Compound & Symmetry & Case & Method & Remark & Result & expt. \\
\hline
(001)-oriented Mg2ZnSi2 surface & #13 & 6.7 Å thick & DFT (PBEsol) & - & workfunction 3.78 eV & - \\
FeNiCu & P3m1 & Pt substituting for Fe, 1 in 9 & DFT (PBEsol) & - & a-axis length 2.501 angstrom; c 6.169 angstrom; average nearest-neighbor distance at the 12-coordinate dopant site 2.547 angstrom; change in cell volume per atom 1.821 % & - \\
disilicon dinitride oxide (Si2N2O) & #36 & B_Si, on 1 of 12 sublattice sites & MACE-MPA-0 (machine-learned potential) & - & substitution energy 1.60 eV & - \\
(001)-oriented rock salt tin(II) telluride surface & #225 & 6.3 Å thick & rSCAN & - & E_vac − E_CBM 3.25 eV & SnTe (cubic, Fm-3m): electron affinity 4.5 eV (298 K) \\
ThAgPO & #129 & - & optB86b-vdW & doubtful: it includes the strain energy of another functional's geometry & E_form -2.01 eV atom⁻¹ & - \\
La3YO6 & Cm & neutral Y-on-La antisite (site 2 of 3), 30-atom cell & r²SCAN+rVV10 & - & computed largest E_g near the Fermi energy 4.244 eV; computed electronic gap between occupied and empty levels 4.244 eV & - \\
ScHO2 & #36 & N_O (3-fold site), 25% N-doped & r²SCAN+D3(BJ) & doubtful & maximum local spin moment 0.587 μB & - \\
NiFe & - & (110) film, about 9 Å thick ({100} on the underlying cubic axes), with Al for the outermost Fe & DFT (PBE) & - & N(E) within ~0.2 eV of E_F 0.790 states/eV per atom; maximum local spin moment 2.606 μB & - \\
(100)-oriented CoPdGe2 surface & #4 & 9.5 Å thick & DFT (PBE) & doubtful: it includes the strain energy of another functional's geometry & surface energy 0.89 J/m^2 & - \\
MnFe6 & C2/m & (001) surface, 11.3 Å film & DFT (PBE) & doubtful & workfunction 4.18 eV & - \\
(100)-oriented Nb2V2CN3 surface & #44 & 5.7 Å thick & DFT (r2SCAN) & - & surface energy 2.99 J/m^2 & - \\
Al3Ni2 & #166 & - & DFT (PBE) & - & N(E) within ~0.2 eV of E_F 0.385 states/eV per atom & - \\
YCd4SbSO3 & #99 & - & DFT (PBEsol) & doubtful: it includes the strain energy of another functional's geometry & ΔE_mix vs. P4/mmm YCd4SbO4 and P4/mmm YCd4SbS4 49.15 meV atom⁻¹ & - \\
(010)-oriented ordered CuCl0.5I0.5 surface & #26 & 21.0 Å thick & PET-OMAD-S (machine-learned potential) & - & surface energy 0.06 J/m^2 & - \\
CsCu2Br3 & #63 & V_Cs^×, relative to the pure elements, supercell of 24 atoms & DFT-LDA & doubtful: it includes the strain energy of another functional's geometry & formation energy E_f 4.04 eV & - \\
(110)-oriented ordered Zr0.5Hf0.5N surface & #123 & 9.1 Å thick & DFT (r2SCAN) & - & workfunction 2.02 eV & - \\
iron trigallide (FeGa3) & #136 & Mn_Fe, 25% Mn-doped & DFT (PBEsol) & - & total magnetization of the cell 1 μB; maximum local spin moment 0.831 μB & - \\
(010)-oriented ordered Zr0.5Ti0.5Si2 surface & #59 & 5.4 Å thick & DFT-LDA & doubtful & N(E) within ~0.2 eV of E_F 0.503 states/eV per atom & - \\
(100)-oriented TiMo surface & #65 & 7.8 Å thick & DFT (r2SCAN) & - & workfunction 3.63 eV & - \\
InAlSSe & - & sheet & PBE0@PBE & doubtful & IP 6.39 eV & - \\
PdSeS & P21/c & (010) surface, 11.4 Å film & hybrid DFT (HSE06) & - & computed band gap 0.34 eV & bulk PdSeS (alloy, Pbca): band gap 0.65 eV \\
wurtzite CdSe & P63mc & (10-10) surface, 11.4 Å film & WC & - & E_vac − E_CBM 4.65 eV & CdSe (hexagonal, P63mc): electron affinity 4.95 eV \\
(110)-oriented zinc blende Si0.5Ge0.5 surface & #216 & 9.8 Å film with H-terminated surfaces & DFT (PBE) & - & computed E_g (direct) 1.142 eV & - \\
ordered Pt2Ge0.5Si0.5 & #12 & In_Si, on 1 of 4 sublattice sites & revPBE & - & N(E) within ~0.4 eV of E_F 0.295 states/eV per atom & - \\